Task: estimate the r2SCAN result for N substituting for C in rock-salt TaC in Fm-3m (1 in 16).
Answer: density of states within about 0.4 eV of the Fermi level 0.279 states/eV per atom

Task: estimate the LDA result for ZrS2 in P63mc, no. 186.
Answer: volume 21.3 Å³/atom

Task: estimate the GFN1-xTB (tight binding) result for SnSi4C3Ge2 in Cm, no. 8.
Answer: density of states within about 0.4 eV of the Fermi level 0.126 states/eV per atom

Task: estimate the PBE result for YAgSi in P-62m, no. 189.
Answer: density 6.186 g/cm³, mean distance to the nearest neighbour 2.784 Å, lattice constant a 7.056 Å, lattice constant c 4.200 Å and mean distance from Si to its 9 nearest neighbours 2.861 Å

Task: estimate the MACE-MPA-0 (machine-learned potential) result for Ti4Ge2Ni3Si3 in C2, no. 5.
Answer: volume 14.2 Å³/atom

Task: estimate the PBEsol result for a (0001)-oriented film of Zr3CN (around 10 angstroms thick, outermost carbon swapped out for oxygen).
Answer: work function 4.19 eV

Task: estimate the optB88-vdW result for the (100) surface plane of VIr3 in I4/mmm, no. 139 (5.7 Å thick layer).
Answer: work function 4.69 eV

Q: What does PBE give for the (0001) surface of hcp Ag in P63/mmc (7.2 Å film) (remark: doubtful)?
A: The density of states within about 0.2 eV of the Fermi level is 0.308 states/eV per atom.

Q: What does PBE give for the (100) surface plane of Zr6CN5 in C2/m, no. 12 (4.9 Å thick layer)?
A: The surface energy is 2.59 J/m2.

Task: estimate the r2SCAN+D4 result for the (11-20) surface plane of Li4CaMgSi2 in R3m, no. 160 (6.7 Å thick layer) (remark: doubtful: it includes the strain energy of another functional's geometry).
Answer: surface energy 0.76 J/m2

Task: estimate the SevenNet-0 (machine-learned potential) result for the (100) surface plane of Co3NiCu2 in C2/m, no. 12 (6.2 Å thick layer).
Answer: surface energy 1.58 J/m2

Task: estimate the PET-OMat-S (machine-learned potential) result for Ni3Zn2Sn2 in C2/m, no. 12 (remark: without LO-TO splitting).
Answer: highest zone-center phonon frequency 239 cm-1

Q: What does PET-OMat-S (machine-learned potential) give for antimony substituting for sulfur (site 2 of 2) in SnPtS2Se2 in P3m1, no. 156 (1/8 substitution) (remark: doubtful: it includes the strain energy of another functional's geometry)?
A: The substitution energy is 1.41 eV.

Q: What does PBE give for the (100) surface plane of TaNbN2 in Imm2, no. 44 (8.9 Å thick layer)?
A: The density of states within about 0.2 eV of the Fermi level is 0.538 states/eV per atom.

Q: What does PBEsol give for C substituting for N in willemite-II Si3N4 in I-43d (1 in 16)?
A: The substitution energy is 3.35 eV.

Task: estimate the PBEsol result for La2OSeS in Pmn21, no. 31.
Answer: hole mass (harmonic mean over directions) 0.978 m_e and energy of mixing from La2OS2 and La2OSe2 in the Pnma structure -5.368 meV/atom

Task: estimate the HSE06@PBE result for an isolated sheet of InGaSeTe in P3m1, no. 156 (1-layer slab).
Answer: calculated smallest direct gap 2.412 eV

Q: What does PET-MAD-S 1.6 (machine-learned potential) give for C14 CaMg2?
A: The formation energy is -0.14 eV/atom.
As measured, CaMg2 (P63/mmc) has a formation enthalpy of -40.18 kJ/mol (calorimetry).

Q: What does SevenNet-0 (machine-learned potential) give for InGa2AsSb2 in P3m1, no. 156?
A: The volume is 29.9 Å³/atom.

Task: estimate the PBE result for Ga substituting for Pb (next to 3 Se and 3 Te) in Pb3Se2Te in P-3m1 (under -1.5% of biaxial strain in the (0001) plane ({111} on the underlying cubic axes), 16.7% Ga).
Answer: calculated gap between filled and empty levels 0.000 eV

Task: estimate the SevenNet-0 (machine-learned potential) result for beta-FeP4.
Answer: formation energy -0.41 eV/atom

Task: estimate the LDA (VWN) result for a sheet of gamma-InSe in R3m (1 layer).
Answer: hole mass (harmonic mean over directions) 3.613 m_e

Task: estimate the PBE result for the (110) surface plane of ScInN2 in P4/mmm, no. 123 (6.9 Å thick layer).
Answer: work function 3.87 eV

Q: What does LDA give for a neutral missing silicon atom in FeB-type LaSi (supercell of 32 atoms)?
A: The density of states within about 0.4 eV of the Fermi level is 0.847 states/eV per atom.

Task: estimate the PBE result for Ta substituting for Nb in a sheet of NbReS4 (16.7% Ta).
Answer: ionization energy 5.75 eV

Task: estimate the PBEsol result for a neutral S-on-Pb antisite in galena (PbS) in Fm-3m (32-atom cell) (remark: doubtful).
Answer: net spin moment of the cell 1.981 μB

Q: What does PBE give for the (11-20) surface plane of AgAl in P-6m2, no. 187 (8.8 Å thick layer)?
A: The work function is 4.08 eV.

Q: What does PBE give for phosphorus substituting for carbon (site 1 of 2) in 4H-SiC (1/16 substitution)?
A: The lattice constant a is 3.130 Å, the lattice constant c is 10.26 Å, the mean distance from the doped site to its 4 nearest neighbours is 2.178 Å and the change in volume per atom is 3.763 %.

Task: estimate the PBE result for D022-TiGa3.
Answer: lattice constant a 3.800 Å, lattice constant c 8.810 Å, density 6.710 g/cm³, mean distance to the nearest neighbour 2.687 Å and shortest distance between two atoms 2.687 Å
Experiment gives it a = 3.789, c = 8.734 Å (D022).

Q: What does HSE06@PBE give for the (100) surface of CdBiS2Br in C2/m (19.9 Å film)?
A: The calculated band gap is 1.68 eV.

Task: estimate the PBEsol result for Cd5HgSTe5 in P1, no. 1.
Answer: lattice constant a 4.526 Å, lattice constant b 8.683 Å, lattice constant c 10.74 Å, density 6.064 g/cm³, mean distance to the nearest neighbour 2.721 Å and mean distance from S to its 4 nearest neighbours 2.591 Å

Task: estimate the PBEsol result for a neutral missing hafnium atom in HfZrMo2Si2 in Pmc21, no. 26 (supercell of 24 atoms).
Answer: density of states within about 0.4 eV of the Fermi level 0.412 states/eV per atom